CsCl-type LuPd (Pm-3m): calculated and measured properties

Lattice constant a. Calculations give 3.348 Å with LDA, 3.395 Å with r²SCAN+D3, 3.442 Å with HSE06, 3.442 Å with PBE0, 3.392 Å with PBEsol, 3.446 Å with PBE, 3.396 Å with AM05, 3.483 Å with RPBE, 3.469 Å with BEEF-vdW, 3.403 Å with MS2, 3.411 Å with vdW-DF3-opt2, 3.423 Å with r²SCAN, 3.391 Å with SCAN and 3.41 Å with optB86b-vdW. Measurements give 3.415 Å (diffraction) and 3.422 Å (diffraction).

Volume. Calculations give 20.46 Å³/atom with PBE, 20.39 Å³/atom with HSE06, 19.77 Å³/atom with PET-MAD (a learned potential that was trained on r²SCAN), at its own relaxed structure and not DFT's, 20.07 Å³/atom with r²SCAN0, 19.46 Å³/atom with PBEsol, 19.79 Å³/atom with r²SCAN+D4, 20.38 Å³/atom with PBE0, 19.71 Å³/atom with MS2, 19.93 Å³/atom with r²SCAN, 20.94 Å³/atom with revPBE, 21.14 Å³/atom with BLYP, 19.57 Å³/atom with PET-OMAD-S (machine-learned potential), 18.77 Å³/atom with LDA and 21.03 Å³/atom with LAK. Experiment gives 19.91 Å³/atom (diffraction) and 20.04 Å³/atom (diffraction).